With PET-MAD-S 1.6 (machine-learned potential), we obtain for ordered CsBr0.5I0.5 [P4/mmm] a formation energy per atom of -2.02 eV/atom. Calculations on InGaO3 [R32] (+1.5% biaxial strain parallel to (10-10)) with HSE06@PBE yield a calculated smallest valence-to-conduction band gap at the same k-point of 3.146 eV. In the lab, unstrained InGaO3 (β-Ga2O3 type, C2/m) shows a band gap of 3.3 eV (approximate). Calculations on LiMnPO4 [Fdd2] with PBE (remark: not the ground state) yield a ρ of 3.381 g cm⁻³, a mean nearest-neighbor separation of 1.705 Å, an a-axis lattice constant of 5.787 Å, a lattice parameter b of 11.25 Å, a unit cell dimension c of 9.462 Å and a minimum nearest-neighbour distance for Mn of 2.063 Å. In experiments on LiMnPO4 (lithiophilite, olivine type, Pnma), the density is 3.44 g/cm³ (calculated from X-ray cell). With PBE+D3, we obtain for GaN (-1.5% biaxial strain parallel to (11-20)) a volume per atom of 11.5 Å³/atom. As measured, unstrained GaN (P63mc) has a volume of 11.52 Å³/atom (diffraction).